hybrid DFT (HSE06) gives Ca2SnAs2 in P4/mbm a computed band gap of 0.00 eV.
hybrid DFT (HSE06) predicts that Sr2IrO4 in I41/acd has a computed band gap of 0.92 eV. Experimentally, it has a band gap of 0.7 eV (layered perovskite, K2NiF4 type, 77 K, scanning tunnelling spectroscopy).